## AuCu3-type ThSn3 (Pm-3m), -1% biaxial strain in the (001) plane
PET-MAD-S 1.6 (machine-learned potential) results
volume: 26.0 Å³/atom
experiment: unstrained ThSn3 (Pm-3m): volume 26.31 Å³/atom (diffraction)

## LaBiAl2O6 (R32, No. 155), external pressure of 8 GPa
HSE06@PBE results
theoretical smallest direct gap: 4.189 eV

## R8 Si (R-3), at 5 GPa
EDIP (force field) results
remark: without LO-TO splitting
highest zone-center phonon: 665 cm-1
experiment: Si (diamond cubic, Fd-3m) at ambient pressure: highest zone-centre phonon 520 cm⁻¹ (single crystal, micro-Raman)

## EuOs12C6 (R-3m, No. 166)
PBE+U results
volume: 12.8 Å³/atom

## zinc blende SiGe
r2SCAN results
density: 3.928 g/cm³
mean distance to the nearest neighbour: 2.400 Å
lattice constant a: 5.543 Å
shortest distance from Si to another atom: 2.400 Å

## YGaAl2N4 (P3m1, No. 156), in the InGaAl2N4 lattice
rSCAN results
electron effective mass: 0.30 m_e

## Ti2NbW3Al10 (P4mm, No. 99), +1.5% (110) biaxial strain
LDA results
strain normal to the (110) plane: -0.609 %

## CrReO6 (P4/mmm, No. 123), external pressure of 2.5 GPa
r2SCAN results
density of states at the Fermi level: 0.285 states/eV per atom

## HfTi3Si4 (Pm, No. 6), Pm ordering, 40% unlike pairs
PET-OMAD-S (machine-learned potential) results
energy relative to the P21/m order: -0.397 meV/atom

## SiO2 (P6_222, No. 180)
r2SCAN results
theoretical band gap: 6.30 eV
experiment: SiO2 (phase not stated): band gap 9.0 eV (indirect)

## Zn2MnO4 (P4_122, No. 91)
PBE+U results
magnetic moment: 0.43 μB/atom

## TaW (Cmme, No. 67), -0.5% (100) biaxial strain
r2SCAN results
volume: 16.8 Å³/atom

## SnSi5 (P3m1)
PBE results
bulk modulus: 74 GPa

## CaCH2S3Cl (C2/m)
SevenNet-0 (machine-learned potential) results
remark: doubtful: it relaxed to a cell whose proportions differ from the given one's by over 8%
formation energy: -0.68 eV/atom

## Si2GeO6 (C2, No. 5), +1.6% (010) biaxial strain
PBE results
energy relative to the unstrained cell: 2.198 meV/atom
mean in-plane stress, positive in tension: 1.590 GPa

## Janus SnSSe (P3m1), +0.5% biaxial strain in the (0001) plane
HSE06 results
theoretical smallest direct gap: 1.713 eV

## CoNiSi2 (Pmn21)
PBE results
density of states within about 0.2 eV of the Fermi level: 0.335 states/eV per atom

## Ge9Si2C5 (Pm, No. 6)
PET-MAD-S 1.6 (machine-learned potential) results
lowest optical phonon at the zone centre (negative if imaginary): 49.43 cm⁻¹

## CoAuCu2Sn4 (P3m1, No. 156)
LDA results
density of states within about 0.2 eV of the Fermi level: 0.395 states/eV per atom

## CoCdSb2S2 (Pm, No. 6)
LDA results
volume: 19.9 Å³/atom

## Ge3C2S2 (P3, No. 143), +3% (0001) biaxial strain
PBEsol results
density of states within about 0.4 eV of the Fermi level: 0.191 states/eV per atom
energy relative to the unstrained cell: 3.885 meV/atom
mean in-plane stress, positive in tension: 1.203 GPa

## Hf2SnSiO8 (I-4m2, No. 119)
PBEsol results
volume: 11.9 Å³/atom

## K2SnGeBr6 (Pm), on the lattice of K2SnGeCl6
r2SCAN results
mean distance to the nearest neighbour: 2.701 Å
mean distance from the Br site to its first shell of neighbours: 2.566 Å

## Zr4CN3 (R-3m), -0.75% biaxial strain in the (10-10) plane
PBEsol results
volume: 11.9 Å³/atom

## CuCl (I4_1/amd, No. 141), +0.8% strain applied along the [100] axis
PBE results
theoretical smallest direct gap: 1.911 eV
experiment: unstrained CuCl (F-43m): band gap 3.42 eV (single crystal, direct)

## BaAl2HfO6 (P4/mmm, No. 123)
MS2 results
remark: doubtful: it includes the strain energy of another functional's geometry
formation energy: -3.05 eV/atom

## Be2Ir4GaAl (R-3m, No. 166), +0.8% (0001) biaxial strain
PBEsol results
volume: 12.4 Å³/atom

## ScBi2S4I (P4/mmm, No. 123)
PET-MAD-S 1.6 (machine-learned potential) results
volume: 33.3 Å³/atom

## FePtNi2 (Pmma, No. 51), -2.4% strain applied along the [100] axis
PBEsol results
density of states within about 0.2 eV of the Fermi level: 0.808 states/eV per atom
spin polarisation near the Fermi level: -57.35 %
largest spin moment on one atom: 2.942 μB
energy relative to the unstrained cell: 6.946 meV/atom
uniaxial stress, positive in tension: -8.165 GPa

## AuSbS2 (C2/m), at 0.5 GPa
r2SCAN results
density of states at the Fermi level: 0.204 states/eV per atom
mean Fermi velocity: 8.077 10⁵ m/s

## CSi2 (P3m1, No. 156)
MS2 results
remark: doubtful: it includes the strain energy of another functional's geometry
formation energy: 0.28 eV/atom

## ZnGeCS (Pmm2, No. 25)
PBE results
theoretical band gap: 0.36 eV